First-principles data

Q: What does r2SCAN give for tetragonal Cr2 Mo1 N1 Pt1 [P4/mmm]?
A: The sizes of spin moments (with spin-orbit coupling, Cr) is 2.18 μB.

Q: What does r2SCAN give for TiRh3 [P63/mmc]?
A: The electrons per atom (filled shells, Ti 3d) is 2.7, the band centre from the Fermi level (filled shells, Ti 3d) is -2.45 eV, the electrons per atom (filled shells, Rh 4d) is 8.2 and the band centre from the Fermi level (filled shells, Rh 4d) is -2.96 eV.

Task: estimate the r2SCAN result for monoclinic As2 Sc6 Se1 Te3 [C2/m].
Answer: colour CIELAB (L*) 60, colour CIELAB (a*) 0.00, colour CIELAB (b*) 0.00 and colour CIELAB (C*) 0.00

Task: estimate the r2SCAN result for tetragonal Co1 Cu1 Sn4 [P4/mmm].
Answer: sizes of spin moments (with spin-orbit coupling, Co) 0.78 μB

Q: What does r2SCAN shifted to the HSE06 gap give for mullite-type Bi2Ga4O9?
A: The refractive index at long wavelengths is 2.02, the electronic permittivity is 4.09, the refractive index at 589 nm is 2.07, the birefringence at long wavelengths is 0.030, the birefringence at 589 nm is 0.031 and the Abbe number is 28.
When it is measured, the refractive index is 2.089 (at 580 nm, least principal value, prism method).

Q: What does r2SCAN+rVV10 give for monoclinic Pt1 Ta2 Te6 [C2/m]?
A: The states at Fermi level with spin-orbit coupling is 0.48 per eV per atom.

Task: estimate the r2SCAN+U result for cubic Cu3 O12 Rh4 Y1 [Im-3].
Answer: mean Bader charge (Y) 2.26 e, mean Bader charge (Cu) 1.20 e, mean Bader charge (Rh) 1.60 e and mean Bader charge (O) -1.02 e

Task: estimate the r2SCAN result for hexagonal Co2 Ga3 Rh1 Zr3 [P-62m].
Answer: permittivity at 633 nm (ε1) 14 and permittivity at 633 nm (ε2) 28

Task: estimate the HSE06 result for monoclinic Rb2 S2 Se1 V1 [C2/m].
Answer: calculated band gap 2.0 eV

Task: estimate the r2SCAN+rVV10 result for triclinic C20H36I2N4NiO2 [P-1].
Answer: quadrupole coupling size (O) 11.7 MHz, highest NQR line (O) 3.15 MHz, field gradient Vzz (I) 52.6 ×10²¹ V/m², field gradient's asymmetry (I) 0.31, quadrupole coupling size (I) 875 MHz and highest NQR line (I) 258 MHz

Task: estimate the r2SCAN result for tetragonal Al4 Ga3 La2 Pd1 [P-4m2].
Answer: width of hyperbolic range 0.00 eV and mean interband ε2 from 800 to 2500 nm 44

Q: What does HSE06 give for monoclinic Ag2 In1 S1 Se2 [Cc]?
A: The calculated band gap is 0.0 eV.

Q: What does r2SCAN+U+rVV10 give for monoclinic Br4 Cs1 Fe1 Tl1 [P21/m]?
A: The mean Bader basin volume (Cs) is 39.2 Å³, the mean Bader basin volume (Tl) is 31.6 Å³, the mean Bader basin volume (Fe) is 13.8 Å³ and the mean Bader basin volume (Br) is 39.1 Å³.

Task: estimate the r2SCAN result for triclinic O10 Ru3 Sr2 [P-1].
Answer: Curie Weiss temperature -759 K

Q: What does r2SCAN+rVV10 give for trigonal F6 Hg3 S2 Te1 [P-3m1]?
A: The electrons per atom (filled shells, Hg 5d) is 9.9, the band centre from the valence band top (filled shells, Hg 5d) is -6.68 eV, the electrons per atom (filled shells, Te 5s) is 1.8, the band centre from the valence band top (filled shells, Te 5s) is -7.85 eV, the electrons per atom (filled shells, Te 5p) is 1.3 and the band centre from the valence band top (filled shells, Te 5p) is -6.23 eV.

Task: estimate the r2SCAN result for triclinic Cs1 Li4 Nb1 O5 [P-1].
Answer: nearest neighbours (Li–O) 1.83 Å, nearest neighbours (Nb–O) 1.85 Å and nearest neighbours (Cs–O) 3.04 Å